DFT results

CoNiGa₂Ge₂ in No. 115 was studied in LDA, where its density of states within about 0.4 eV of the Fermi level equals 0.585 states/eV per atom. HfTa₂Zr₃N₆ in No. 187 was studied in PBEsol, where its density of states within about 0.4 eV of the Fermi level equals 0.356 states/eV per atom, its shear modulus (Hill average) equals 163.9 GPa, its Young's modulus (Hill average) equals 415.0 GPa, its elastic constant C11 equals 542.5 GPa, its elastic constant C12 equals 162.8 GPa and its elastic constant C13 equals 173.8 GPa. Within r²SCAN, TaNbW8Mo2 in P-1 is found to have a density of states within about 0.4 eV of the Fermi level of 0.381 states/eV per atom, a highest zone-centre vibration of the computed cell of 266.1 cm⁻¹ and an energy of mixing from NbW4Mo and TaW4Mo in the C2/m structure of 0.039 meV/atom. Within revTPSS, C14 zirconium dialuminide in No. 194 is found to have a density of states within about 0.4 eV of the Fermi level of 0.376 states/eV per atom. Co₂PdPt in No. 123 was studied in r²SCAN, where its density of states within about 0.4 eV of the Fermi level equals 0.815 states/eV per atom, its spin polarisation near the Fermi level equals -66.81 %, its highest zone-centre vibration of the computed cell equals 251.6 cm⁻¹ and its largest spin moment on one atom equals 2.215 μB. InAl6Sb3As4 in C2/m (at 2 GPa) was studied in vdW-DF-cx, where its density of states within about 0.4 eV of the Fermi level equals 0.367 states/eV per atom. Within TASK, HfPd2Al in P4/mmm is found to have a density of states within about 0.4 eV of the Fermi level of 0.576 states/eV per atom. InAl5N4P2 in P3m1 was studied in PBEsol, where its density of states within about 0.4 eV of the Fermi level equals 0.122 states/eV per atom. Within r²SCAN, SnGe₅ in No. 8 is found to have a density of states within about 0.4 eV of the Fermi level of 0.053 states/eV per atom. Mg6La4CuAg in Fmm2 was studied in PBEsol, where its density of states within about 0.4 eV of the Fermi level equals 0.840 states/eV per atom. LaYZnGa in No. 44 was studied in r²SCAN, where its density of states within about 0.4 eV of the Fermi level equals 0.694 states/eV per atom and its highest zone-centre vibration of the computed cell equals 161.2 cm⁻¹. Within HSE03, Au₃Ga in No. 221 is found to have a density of states within about 0.4 eV of the Fermi level of 0.311 states/eV per atom. Within r²SCAN+D3(BJ)-ATM, Ti3RuAl2 in P4/mmm is found to have a density of states within about 0.4 eV of the Fermi level of 0.800 states/eV per atom. Within SG4, Hf₂TiCoV₄Ge₄ in No. 38 (at 10 GPa) is found to have a density of states within about 0.4 eV of the Fermi level of 0.718 states/eV per atom. Within HSE06, MnRu₂Sb in No. 166 is found to have a density of states within about 0.4 eV of the Fermi level of 0.246 states/eV per atom and a largest spin moment on one atom of 4.197 μB. Experimentally, MnRu2Sb (Fm-3m) has an ordered moment of 4.4 μB (for Mn, neutron diffraction). Within rVV10, V₄WCr in No. 123 is found to have a density of states within about 0.4 eV of the Fermi level of 1.192 states/eV per atom. HfZrCr₄ in No. 216 was studied in HSE03, where its density of states within about 0.4 eV of the Fermi level equals 0.579 states/eV per atom. Within LDA, W2O3 in R-3c is found to have a density of states within about 0.4 eV of the Fermi level of 0.117 states/eV per atom. Zr₄Ti₂AgIn in No. 6 was studied in r²SCAN, where its density of states within about 0.4 eV of the Fermi level equals 1.007 states/eV per atom, its highest zone-centre vibration of the computed cell equals 271.6 cm⁻¹ and its energy of mixing from Zr6AgIn and Ti6AgIn in the Pm-3 structure equals 30.10 meV/atom. Pt2GeSi in Pmn21 was studied in SCAN, where its density of states within about 0.4 eV of the Fermi level equals 0.235 states/eV per atom. MoAl₃ in No. 69 was studied in PBEsol, where its density of states within about 0.4 eV of the Fermi level equals 0.719 states/eV per atom and its highest zone-centre vibration of the computed cell equals 405.2 cm⁻¹. Within LDA, TaZrN₂ in No. 189 (on the lattice of TaNbN2) is found to have a density of states within about 0.4 eV of the Fermi level of 0.433 states/eV per atom. Within PBEsol, Co₄AlGa₂Ge in No. 47 is found to have a density of states within about 0.4 eV of the Fermi level of 0.565 states/eV per atom, a spin polarisation near the Fermi level of 21.84 %, a shear modulus (Hill average) of 79.36 GPa, a Young's modulus (Hill average) of 209.7 GPa, a highest zone-centre vibration of the computed cell of 355.2 cm⁻¹ and a largest spin moment on one atom of 0.441 μB. Within r²SCAN, TaMoCoPt in No. 2 is found to have a density of states within about 0.4 eV of the Fermi level of 0.640 states/eV per atom.